{"formula": "BaTiO3", "sg": "Amm2", "xc": "HSE06", "calculated least direct gap [eV]": 4.19, "experiment": "BaTiO3 (P4mm): smallest direct gap = 3.05 eV (298 K, optical absorption)"}
{"formula": "GaMnLa3Se7", "sg": "No. 173", "xc": "r²SCAN+rVV10", "volume [Å³/atom]": 25.6, "experiment": "volume = 25.68 Å³/atom (293 K, diffraction)"}
{"formula": "gallium vanadate (GaVO4)", "sg": "No. 82", "case": "element: V", "xc": "PBEsol+U+V", "mean U by linear response [eV]": 6.95, "mean V to the ligands by linear response [eV]": 1.72, "d share of the valence-band top by PBEsol+U+V [%]": 0.00}
{"formula": "Na6Cd4O26S6", "sg": "No. 143", "xc": "r²SCAN", "volume [Å³/atom]": 12.0}
{"formula": "Li13GaNb14O28", "sg": "P-3", "case": "interstitial H", "xc": "r²SCAN, against HSE06's band edges", "formation energy of interstitial H⁺ at the valence-band top [eV]": 1.39}
{"formula": "Cu24As7PoS31Cl", "sg": "No. 8", "xc": "r²SCANh", "calculated band gap [eV]": 0.75}
{"formula": "Pd7Te", "sg": "No. 225", "xc": "r²SCAN", "volume [Å³/atom]": 15.7}
{"formula": "BaSiO3", "sg": "P63/mmc", "xc": "r²SCAN", "bulk modulus [GPa]": 108}
{"formula": "PbTi5C4", "sg": "No. 194", "xc": "r²SCAN", "density [g/cm³]": 6.71, "energy above competing phases [meV/atom]": 18, "cohesive energy [eV/atom]": 6.54, "states at Fermi level [per eV per atom]": 0.36}
{"formula": "Zr8CsTe9", "sg": "No. 187", "case": "(0001) surface", "xc": "r²SCAN", "surface energy [J/m2]": 0.31}
{"formula": "Ag16Cd7PdGe8S32", "sg": "P1", "xc": "HSEsol", "calculated band gap [eV]": 1.07}
{"formula": "rock-salt magnesium sulfide", "xc": "r²SCAN", "formation energy [eV/atom]": -1.68, "experiment": "formation enthalpy = -84.39 kcal/mol (298 K)"}
{"formula": "Cs2N3I", "sg": "No. 127", "xc": "r²SCAN+rVV10", "net magnetic moment [μB/atom]": 0.00}
{"formula": "Ni2CoB3", "sg": "No. 63", "case": "(131) surface", "xc": "r²SCAN", "remark": "on (131), N next to B, H to Ni", "barrier to splitting gaseous NH3 in r2SCAN [eV]": 0.15, "barrier to splitting adsorbed NH3 in r2SCAN [eV]": 1.21, "transition-state energy for splitting NH3 in r2SCAN [eV]": 0.15}
{"formula": "ZrPb3O8", "sg": "No. 15", "xc": "HSE06", "calculated band gap [eV]": 1.78}
{"formula": "BaBi2O4", "sg": "C2/c", "case": "(10-1) surface", "xc": "r²SCAN+U", "ionization energy [eV]": 4.94}
{"formula": "NiYbP", "sg": "No. 194", "xc": "r²SCAN", "remark": "the magnetic order is undecided", "largest atomic moment [μB]": 0.39, "magnetisation [T]": 0.05, "size of the spin polarisation at Fermi level [%]": 40, "lead of parallel spins over the best other order [meV per magnetic atom]": -1}
{"formula": "LaLuO3", "sg": "Ibca", "xc": "HSE06", "volume [Å³/atom]": 16.1}
{"formula": "IrPrSi", "sg": "No. 109", "xc": "r²SCAN", "remark": "4f moments left out", "net magnetic moment [μB/atom]": 0.00}
{"formula": "NbInF8", "sg": "No. 2", "xc": "optB86b-vdW", "net magnetic moment [μB/atom]": 0.00}
{"formula": "ThZnN2", "sg": "No. 166", "xc": "HSE06", "calculated least direct gap [eV]": 2.33, "calculated band gap with spin-orbit coupling [eV]": 1.31}
{"formula": "AlCu", "sg": "No. 221", "xc": "r²SCAN", "density [g/cm³]": 5.84, "energy above competing phases [meV/atom]": 69, "cohesive energy [eV/atom]": 3.92, "states at Fermi level [per eV per atom]": 0.26, "experiment": "AlCu (η, C2/m): density = 5.31 g/cm³"}
{"formula": "VNa2O3", "sg": "No. 36", "xc": "r²SCAN", "density [g/cm³]": 2.91, "energy above competing phases [meV/atom]": 51, "cohesive energy [eV/atom]": 4.87}
{"formula": "olivine-type SnCa2S4", "case": "(021) surface", "xc": "r²SCAN", "surface energy [J/m2]": 0.62}
{"formula": "Hf3SiO8", "sg": "No. 121", "case": "Nb_Hf defect", "xc": "the study of a defect in HSE06 (on r²SCAN's structures)", "dopant donor level below the conduction-band bottom, by HSE06 [eV]": 2.64, "defect's acceptor level by HSE06, above the valence-band top [eV]": 4.41, "defect's deepest level by HSE06, from the nearer band edge [eV]": 2.64}
{"formula": "TcBi31As16S32", "sg": "No. 6", "xc": "HSE06", "calculated band gap [eV]": 0.66}
{"formula": "Mn3O8Te2", "sg": "No. 15", "xc": "r²SCAN+U+rVV10", "exfoliation energy [meV/Å²]": 33.4, "exfoliation energy without the dispersion term [meV/Å²]": 15.7}
{"formula": "InLaSrSeS3", "sg": "No. 26", "xc": "r²SCAN+rVV10", "formation energy [eV/atom]": -1.85}
{"formula": "LaPbGe", "sg": "Cmcm", "xc": "r²SCAN", "formation energy [eV/atom]": -0.69}
{"formula": "Ir7Sc4As6", "sg": "No. 229", "case": "(111) surface", "xc": "r²SCAN", "remark": "on (111), C next to Sc, H to Ir", "energy of CH4's fragments side by side in r2SCAN [eV]": 0.23}
{"formula": "SnTa2ZrC2", "sg": "No. 166", "xc": "PBEsol", "net magnetic moment [μB/atom]": 0.00}
{"formula": "TiScO3", "sg": "No. 62", "case": "(110) surface", "xc": "r²SCAN", "surface energy [J/m2]": 1.51}